First-principles data

[HSE06+D3(BJ)] CuAu-type InGaAs2: calculated E_gap = 0.39 eV [experiment: Ga0.5In0.5As (alloy): band gap 0.8 eV (polycrystal, 100 K, direct, n = 5e16 to 2.5e18 cm-3, photoconductivity)]
[LAK] TiSnS4 in C2/m: calculated E_gap = 0.00 eV
[PBE0] rock-salt CsBr in Fm-3m: calculated E_gap = 6.33 eV [experiment: CsBr (Pm-3m): band gap 7.3 eV]
[HSE06] ZrNbF6 in I4/mmm, fixed ZrVF6 cell: calculated E_gap = 0.00 eV
[optB88-vdW] WReSe4 in P-6m2, at p = 2 GPa: calculated E_gap = 0.00 eV
[GGA-PBEsol] MoNbTi2O8 in C2/m, biaxially strained by -1% in the (010) plane: calculated E_gap = 0.00 eV
[PBEsol+D3(BJ)] Ca2SnPI3 in P4/mmm: calculated E_gap = 0.00 eV
[r²SCAN] beta-Y2Si2O7 in C2/m: calculated E_gap = 5.44 eV